1. ζ-diniobium pentoxide: HSE06@PBE calculated direct band gap 4.634 eV; vs lab value: Nb2O5 (orthorhombic T-phase, Pbam): band gap 3.42 eV (powder, UV-vis spectroscopy)
2. FePtNi4 (space group P3m1, #156), +1% biaxial strain in (0001), no Poisson relaxation: PBEsol DOS near EF (about ±0.2 eV) 1.447 states/eV per atom, spin polarization near EF -74.09 %, maximum atom-resolved spin moment 2.555 μB, total energy per atom referenced to zero strain 3.863 meV/atom, ⟨σ∥⟩ (tension positive) 5.101 GPa
3. Ta2NbPO10 (space group Amm2), on the lattice of Ta2NbVO10: PBE0 calculated direct band gap 5.284 eV
4. tellurium-I: CHGNet 0.3.0+D3(BJ) (machine-learned potential) (remark: without LO-TO splitting) highest-frequency Γ mode without LO–TO splitting 126 cm-1; vs lab value: highest zone-centre phonon 141.2 cm⁻¹ (powder, Raman)
5. tetrachlorostannane (SnCl4) (space group P2/c, #13): r²SCAN+rVV10 calculated bandgap 2.9 eV
6. anatase titanium(IV) oxide: PBE calculated direct band gap 2.518 eV; vs lab value: smallest direct gap 3.98 eV (anatase, experiment quoted from earlier work)
7. NiFe (space group P-6m2, #187): EAM (force field) volume 11 A^3/atom; vs lab value: NiFe (P4/mmm): volume 11.49 Å³/atom (diffraction)
8. 4H-zinc monosulfide, +1.6% biaxial strain in (10-10), no Poisson relaxation: PBE calculated bandgap 2.1 eV; vs lab value: unstrained ZnS (4H, P63mc): band gap 3.85 eV